ThMn2Ge2 [I4/mmm, #139] by r2SCAN => volume per atom 18.9 A^3/atom
Cu7Mn2O8 [C2/m, #12] by r2SCAN => mass density 5.46 g/cm^3, E_coh per atom 4.37 eV per atom, total DOS at the Fermi energy 0.19 per eV per atom
LaMnSiN3 [Cm, #8] by HSE06 => volume per atom 13.4 A^3/atom
CsK2Ag3P2 [R-3m] by a fit to the RPA's screening (on r²SCAN's bands) => inverse screening length μ 1.19 Å⁻¹
Na2MnBr4 [Cmmm, #65] by r²SCAN+U+rVV10 => E_f -1.56 eV per atom
SrMgSn [Pnma, #62] by HSE06 => E_f -0.64 eV per atom
Cs2Rb2Ni3In5 [P-3m1, #164] by r2SCAN => E_f -0.19 eV per atom
FeP2O6 [I-42m] by r2SCAN (remark: the magnetic order is undecided) => largest atom-resolved magnetic moment 3.36 μB, magnetization 0.29 T, energy by which FM order is favored over the best competing order 0.0 meV per magnetic atom
B20-type MnGe by r2SCAN => magnetic moment per atom 0.00 μB per atom; vs lab value: saturation moment per atom 1 μB (cubic B20 (FeSi type), ceramic, high-field magnetisation)
Sr2CoGaO5 [P1, #1] by r²SCAN+U => E_f -2.38 eV per atom
FeCoPt2 [P4/mmm, #123] by r2SCAN => largest atom-resolved magnetic moment 3.28 μB, magnetization 1.28 T, magnitude of the spin polarisation of the Fermi-level density of states 56 %
GaO [Imm2, #44] by r2SCAN => magnetic moment per atom 0.00 μB per atom